Computed values

[LDA] ordered Ga2Se1.5Te1.5 (C2/m, monoclinic), on the lattice of Sb4Se3Te3: average DOS within approximately ±0.2 eV of the Fermi level = 0.463 states/eV per atom
[LDA] SbNbSe4 (Cmmm, orthorhombic): mean atomic volume = 25.6 Å3/atom
[rev-vdW-DF2] Ge2Bi2Te5 (R3m, rhombohedral): theoretical energy gap = 0.25 eV
[PBE] TaWCrAsP2 (Cm, monoclinic) (remark: doubtful: it includes the strain energy of another functional's geometry): ΔEf = -0.37 eV/atom
[PBE] W2MoO9 (Cmmm, orthorhombic), +0.75% shear strain between [100] and [010] (remark: doubtful): electron effective mass = 0.23 m_e
[RPBE] TiNbO4 (I-4m2, tetragonal), +3.6% biaxial strain in the (001) plane: average DOS within approximately ±0.2 eV of the Fermi level = 0.543 states/eV per atom, spin polarization ratio near the Fermi energy = 67.07 %, maximum local spin moment = 0.451 μB
[PBE+D3(BJ)] thallium gallium diselenide (TlGaSe2) (P-6m2, hexagonal): mean atomic volume = 27.6 Å3/atom [experiment: TlGaSe2 (I4/mcm): volume 26.01 Å³/atom (diffraction)]
[PET-OMat-S (machine-learned potential)] PbNbCSn (P3m1, trigonal): lowest zone-center optical phonon frequency (negative if imaginary) = 50.12 cm⁻¹
[r2SCAN] Al3NPSb (Cm, monoclinic), +1% uniaxial strain along [100]: a-axis length = 12.70 Å, unit-cell edge length b = 3.688 Å, lattice constant c = 5.261 Å, D_calc = 3.680 g/cc, average nearest-neighbor distance = 2.122 Å, shortest P–neighbor distance in the first coordination shell = 2.351 Å
[PBEsol] zirconium nitride (ZrN) (P6_3/mmc, hexagonal): average DOS within approximately ±0.2 eV of the Fermi level = 0.265 states/eV per atom, average Fermi velocity = 4.826 10⁵ m/s
[PET-OMAD-S (machine-learned potential)] TiNb3Si2C6 (P3m1, trigonal): shear modulus (VRH average) = 65.36 GPa, polycrystalline Young's modulus (Hill) = 176.0 GPa, elastic constant C11 = 298.6 GPa, elastic constant C12 = 127.4 GPa, elastic constant C13 = 132.9 GPa, elastic constant C33 = 339.9 GPa
[PBE] VSi2 (I4/mmm): D_calc = 4.587 g/cc, average nearest-neighbor distance = 2.573 Å, a-axis length = 3.149 Å, lattice constant c = 7.821 Å, mean V-site bond distance (CN = 10) = 2.582 Å [experiment: VSi2 (P6222): density 4.6 g/cm³ (300 K)]
[PBE] purple gold (AuAl2), -0.8% uniaxial strain along [001]: lowest zone-center optical phonon frequency (negative if imaginary) = 218.6 cm⁻¹
[PBEsol] HfZrGe2O8 (I-4), -1% biaxial strain in the (001) plane: theoretical energy gap = 4.02 eV
[PET-OMat-S (machine-learned potential)] ordered Hf0.25Zr0.75O2 (Pmm2, orthorhombic), +3% biaxial strain in the (010) plane, other dimensions held: E_strain = 20.66 meV/atom, mean in-plane normal stress in the tension-positive convention = 8.470 GPa
[GW (G0W0@PBEsol)] w-boron nitride (P6_3mc, hexagonal), -2.25% biaxial strain in the (0001) plane, other dimensions held: theoretical minimum vertical band gap = 10.16 eV [experiment: BN (hexagonal (layered), P63/mmc): smallest direct gap 6.42 eV (film, 300 K, photocurrent excitation spectroscopy)]
[PBE] ordered HgS0.5Se0.5 (P3m1, trigonal), +2.4% biaxial strain in the (0001) plane: a-axis length = 4.432 Å, lattice constant c = 20.85 Å, D_calc = 7.195 g/cc, average nearest-neighbor distance = 2.650 Å, shortest Hg–neighbor distance in the first coordination shell = 2.602 Å, longest center-to-vertex distance in the Hg coordination polyhedron = 2.725 Å
[r2SCAN] stannite copper manganese tin selenide, +3.6% shear strain between [001] and [100]: average DOS within approximately ±0.2 eV of the Fermi level = 0.101 states/eV per atom, spin polarization ratio near the Fermi energy = 9.99 %, maximum local spin moment = 4.158 μB
[B3PW91] 2H-tungsten diselenide: theoretical energy gap = 1.79 eV [experiment: band gap 1.2 eV (layer-type)]
[rVV10] ordered Sn0.625Ge0.375O (Cm, monoclinic): ΔEf = -1.35 eV/atom
[PBE] RuCo5 (P-3m1, trigonal), -2.4% biaxial strain in the (0001) plane: a-axis length = 2.505 Å, lattice constant c = 24.55 Å, D_calc = 9.849 g/cc, average nearest-neighbor distance = 2.474 Å, shortest Ru–neighbor distance in the first coordination shell = 2.505 Å, longest center-to-vertex distance in the Ru coordination polyhedron = 2.671 Å
[PBE] BaFe2HfO6 (P4/mmm, tetragonal) (remark: doubtful): maximum local spin moment = 2.239 μB
[revTPSS] WNbCo6 (P4/mmm, tetragonal): average DOS within approximately ±0.2 eV of the Fermi level = 0.903 states/eV per atom
[PBE] ReO3-type tungsten(VI) oxide (remark: without LO-TO splitting): highest optical phonon frequency at Γ = 549 cm⁻¹
[PBEsol] Au2CuIn3Sn6 (P3m1, trigonal), +0.8% biaxial strain in the (0001) plane: mean atomic volume = 24.6 Å3/atom
[PBE] SrNaIn2 (Fm-3m, cubic), -2.4% uniaxial strain along [110], other dimensions held (remark: without LO-TO splitting): highest optical phonon frequency at Γ = 156 cm⁻¹
[HSE06@PBE] orthorhombic SiP2 (Pbam): theoretical minimum vertical band gap = 1.834 eV [experiment: optical gap 1.89 eV (300 K, optical absorption)]
[GLLB-SC] Pb2STe (Pmm2), +3% biaxial strain in the (100) plane: directional harmonic mean hole mass ⟨1/mh*⟩⁻¹ = 0.169 m_e
[PBEsol] ZrSi (Cmmm): D_calc = 5.656 g/cc, average nearest-neighbor distance = 2.738 Å, a-axis length = 3.893 Å, unit-cell edge length b = 4.675 Å, lattice constant c = 3.850 Å, mean Zr-site bond distance (CN = 12) = 2.936 Å [experiment: ZrSi (phase not stated): density 5.65 g/cm³ (X-ray)]
[PBE] NiCuZn2 (Pmmm, orthorhombic), -1.2% biaxial strain in the (010) plane (remark: without LO-TO splitting): highest optical phonon frequency at Γ = 229 cm⁻¹
[PBE+U] Sr3FeSi5O14 (P1, triclinic): maximum local spin moment = 3.750 μB
[PET-OMat-S (machine-learned potential)] cubic SrNbO3, +0.75% biaxial strain in the (110) plane: mean atomic volume = 13.8 Å3/atom [experiment: unstrained SrNbO3 (Pnma): volume 13.07 Å³/atom (diffraction)]